Computed values

Q: What does r2SCAN meta-GGA give for hexagonal K2Cr3Mo3Se6 [P-6]?
A: The calculated energy band gap is 0.19 eV.

Q: What does HSE06 hybrid DFT give for tetragonal Cs2ZnSn [I4/m]?
A: The calculated energy band gap is 0.12 eV.

Q: What does r2SCAN+rVV10 give for ZrNi2Si2 [I4/mmm]?
A: The calculated energy band gap is 0.00 eV.

Task: estimate the HSE06 hybrid DFT result for monoclinic Li2CuN [C2/m].
Answer: calculated energy band gap 0.65 eV

Q: What does r2SCAN0 give for monoclinic Li2CO3 [Cm]?
A: The calculated energy band gap is 8.19 eV.
Experimentally, Li2CO3 (C2/c) has an optical gap of 7.5 eV (roughly, between 7.1 and 7.6 eV by the onset's assumed shape, at 295 K, by reflection electron energy loss spectroscopy).

Task: estimate the r2SCAN meta-GGA result for triclinic Na4FeO4 [P-1].
Answer: calculated energy band gap 1.11 eV

Q: What does r2SCAN meta-GGA give for LiBaMg [Cmcm]?
A: The calculated energy band gap is 0.00 eV.

Q: What does an optimally tuned hybrid with spin-orbit coupling give for NaBiTi2O6 [Pmc21]?
A: The calculated energy band gap is 3.79 eV.
As measured, Bi0.5Na0.5TiO3 (rhombohedral perovskite, R3c) has a band gap of 3.07 eV (powder, UV-vis absorption).

Task: estimate the r2SCAN meta-GGA result for monoclinic PdBi [P21/c].
Answer: calculated energy band gap 0.00 eV
Measurements on PdBi (orthorhombic, Cmc21) find a band gap of 0 eV (a metal, no gap).

Q: What does HSE06 hybrid DFT give for LiBa4Sb3O12 [Im-3m]?
A: The calculated energy band gap is 3.51 eV.

Q: What does r2SCAN+rVV10 give for orthorhombic Sr(OH)2·H2O [Imm2]?
A: The calculated energy band gap is 4.80 eV.

Task: estimate the DFT (PBEsol) result for tetragonal Li4BaTe3 [P4/mmm].
Answer: calculated energy band gap 1.29 eV

Q: What does DFT (PBE) give for cubic IrTe2 [Pa-3]?
A: The calculated energy band gap is 0.00 eV.
Measurements on IrTe2 (C2/m) find a band gap of 0 eV (a metal, no gap).

Task: estimate the HSE06 hybrid DFT result for monoclinic LaAsTe [P21/m].
Answer: calculated energy band gap 0.34 eV

Q: What does HSE06 hybrid DFT give for monoclinic PbTi(AsO4)2 [C2/m]?
A: The calculated energy band gap is 3.79 eV.

Q: What does GW (G0W0 from r2SCAN) give for rhombohedral LiAuF6 [R-3] (start: r²SCAN)?
A: The calculated energy band gap is 5.99 eV.

Task: estimate the HSE06 hybrid DFT result for LuInO3 [R3c].
Answer: calculated energy band gap 4.09 eV

Task: estimate the r2SCAN+rVV10 result for MnGa2 [P4/mmm].
Answer: calculated energy band gap 0.00 eV

Q: What does r2SCAN+rVV10 give for K2LiAsS4 [I-42m]?
A: The calculated energy band gap is 2.39 eV.

Task: estimate the HSE06 hybrid DFT result for LaRuAuP2 [P4/nmm].
Answer: calculated energy band gap 0.00 eV

Q: What does HSE06 hybrid DFT give for orthorhombic AgInTeSe [I212121]?
A: The calculated energy band gap is 0.93 eV.

Task: estimate the HSE06 hybrid DFT result for orthorhombic AlAsO4 [C2221].
Answer: calculated energy band gap 6.22 eV

Task: estimate the HSE06 hybrid DFT result for tetragonal RaMgAcTaO6 [P42/mmc].
Answer: calculated energy band gap 5.31 eV

Q: What does HSE06 hybrid DFT give for TlYTe2 [R-3m]?
A: The calculated energy band gap is 1.03 eV.

Task: estimate the DFT (PBE) result for orthorhombic CsAu [Cmcm].
Answer: calculated energy band gap 0.33 eV
When CsAu (CsCl type, Pm-3m) is measured, the optical gap is 2.6 eV (298 K).

Task: estimate the HSE06 hybrid DFT result for monoclinic InIr3S6 [Pc].
Answer: calculated energy band gap 1.80 eV

Q: What does HSE06 hybrid DFT give for Li2ThF6 [I4/m]?
A: The calculated energy band gap is 9.43 eV.

Q: What does HSE06 hybrid DFT give for CsMgFeSe3 [Cmcm]?
A: The calculated energy band gap is 2.31 eV.

Task: estimate the HSE06 hybrid DFT result for tetragonal Ba2CoH5 [I4mm].
Answer: calculated energy band gap 0.33 eV

Task: estimate the HSE06 hybrid DFT result for monoclinic TlS [C2].
Answer: calculated energy band gap 1.74 eV
As measured, it has a band gap of 0.9 eV (thermal gap from electrical transport).

Q: What does r2SCAN meta-GGA give for Mg3NF3 [Pm-3m]?
A: The calculated energy band gap is 4.47 eV.

Q: What does r2SCAN meta-GGA give for Cs2AgInCl6 double perovskite?
A: The calculated energy band gap is 1.60 eV.